Computed values

LaMn3Si2 (P6/mmm) (spins alternating (0001) planes) was studied in LDA, where its volume per atom equals 14.8 Å3/atom.
NbMoS2Se2 (P-6m2, #187) (+3% biaxial strain in the (0001) plane, other dimensions held) was studied in PBE+D3(BJ), where its DOS within ~0.2 eV of EF equals 0.519 states/eV per atom, its strain energy equals 23.72 meV per atom and its half-trace of the in-plane stress tensor (compression negative) equals 6.331 GPa.
Within GGA-PBEsol, HfNbO4 (P2_1/m, #11) is found to have a volume per atom of 10.9 Å3/atom.
Within r²SCAN, HfSc3N4 (Pm-3m, #221) (+3% uniaxial strain along [001]) (remark: without LO-TO splitting) is found to have a top zone-centre optical mode of 550 1/cm.
norsethite BaMgC2O6 (R-3m, #166) (started as R32) was studied in GGA-PBE, where its volumetric mass density equals 3.723 g/cm3, its mean nearest-neighbor separation equals 1.542 Å, its lattice parameter along the a axis equals 5.079 Å, its c lattice constant equals 16.87 Å and its minimum nearest-neighbour distance for Mg equals 2.078 Å. As measured, it has a = 5.022, c = 16.77 Å (diffraction). As measured, BaMgC2O6 (norsethite, R32) has a density of 3.837 g/cm³.
WS2 (P21/c) (-3% uniaxial strain along [001]) was studied in LDA, where its calculated Eg equals 0.00 eV. As measured, unstrained WS2 (2H, P63/mmc) has a band gap of 1.3 eV (bulk).
In2SbBi (P21/m) (+1.6% biaxial strain in the (001) plane) was studied in PET-OMAD-S (machine-learned potential), where its strain energy equals 1.467 meV per atom and its half-trace of the in-plane stress tensor (compression negative) equals 0.486 GPa.
BaHfZn2 (P4/mmm, #123) (+2% uniaxial strain along [110]) was studied in GGA-PBEsol (remark: without LO-TO splitting), where its top zone-centre optical mode equals 155 1/cm.
Within GGA-PBE, Na2CsS3 (Amm2, #38) is found to have a formation enthalpy of -0.80 eV atom⁻¹.
CuAlW2O8 (P2, #3) was studied in GGA-PBEsol, where its volume per atom equals 10.3 Å3/atom.
Ti2CdSi (Imma, #74) was studied in r²SCAN, where its volume per atom equals 16.3 Å3/atom.
A sheet of AlN (-0.8% biaxial strain in its plane) was studied in rev-vdW-DF2, where its lowest zone-center optical phonon frequency (negative if imaginary) equals 414.1 1/cm.